crystal  symmetry  case  experimental value  functional  remark  result
RuNi3Ge4  Pm  +3.6% uniaxial strain along [001], other dimensions held  -  DFT (PBE)  -  computed band gap E<sub>g</sub> 0.0 eV
CaH<sub>2</sub>O<sub>2</sub>  -  two-dimensional crystal, biaxial strain ε<sub>∥</sub> = +3%  -  revPBE+D3(BJ)  -  strain energy per atom 6.783 meV per atom; average in-plane stress (tensile positive) 1.596 N/m
Hf3Nb2Mo3N8  Pm  +1.5% uniaxial strain along [100]  -  DFT (PBEsol)  -  density of states within about 0.4 eV of the Fermi energy 0.391 states/eV per atom; strain energy per atom 2.610 meV per atom; σ (uniaxial, tension positive) 5.368 GPa
MnCrO2  I41/amd  -  -  DFT (PBE)  -  density of states within about 0.2 eV of the Fermi energy 0.270 states/eV per atom; degree of spin polarisation around E<sub>F</sub> -28.65 %; maximum spin magnetic moment on a single atom 4.071 Bohr magnetons
In<sub>2</sub>AlGaSb<sub>3</sub>As  No. 8  -  -  HSE06+D3(BJ)-ATM  -  computed smallest direct gap 0.673 eV
Ca<sub>2</sub>ScTaO<sub>6</sub>  No. 123  -  -  rev-vdW-DF2  doubtful: it includes the strain energy of another functional's geometry  E<sub>form</sub> -3.3 eV atom⁻¹
Ga<sub>2</sub>PAs  No. 156  -  Ga2PAs (alloy, F-43m): band gap 2.0 eV (300 K)  r2SCAN meta-GGA  -  computed band gap E<sub>g</sub> 1.3 eV
wurtzite CdO  -  -  CdO (Fm-3m): formation enthalpy -254.6 kJ/mol (298 K)  DFT (PBE)  -  E<sub>form</sub> -1.0 eV atom⁻¹